First-principles data

Task: estimate the PET-OMat-S (machine-learned potential) result for tin monocarbide in #216 (in the unit cell of TiC).
Answer: Voigt–Reuss–Hill shear modulus 93.64 GPa, Young's modulus (Voigt–Reuss–Hill average) 254.1 GPa, elastic modulus C11 368.1 GPa, elastic modulus C12 259.9 GPa, elastic modulus C44 135.3 GPa and Poisson's ratio (Voigt–Reuss–Hill average) 0.357

Task: estimate the LDA result for Cu2O in Pn-3m (remark: doubtful).
Answer: Voigt–Reuss–Hill shear modulus 2.80 GPa, Young's modulus (Voigt–Reuss–Hill average) 8.35 GPa, elastic modulus C11 165.7 GPa, elastic modulus C12 149.9 GPa, elastic modulus C44 1.15 GPa and Poisson's ratio (Voigt–Reuss–Hill average) 0.491
As measured, Cu2O (Pn-3m) has a shear modulus of 10.35 GPa (cuprite), a Young's modulus of 30.12 GPa (cuprite, 293 K), a C11 of 121 GPa, a C12 of 105 GPa, a C44 of 13.6 GPa (cuprite, 293 K) and a Poisson's ratio of 0.454 (single crystal, ultrasonic).

Q: What does Stillinger-Weber (force field) give for HgZn₃Se₄ in #6?
A: The Voigt–Reuss–Hill shear modulus is 26.26 GPa and the Young's modulus (Voigt–Reuss–Hill average) is 69.37 GPa.

Q: What does SevenNet-l3i5 (machine-learned potential) give for CuInS2 in P63/mmc?
A: The Voigt–Reuss–Hill shear modulus is 12.73 GPa, the Young's modulus (Voigt–Reuss–Hill average) is 35.39 GPa, the elastic modulus C11 is 61.10 GPa, the elastic modulus C12 is 29.55 GPa, the elastic modulus C13 is 45.59 GPa and the elastic modulus C33 is 198.3 GPa.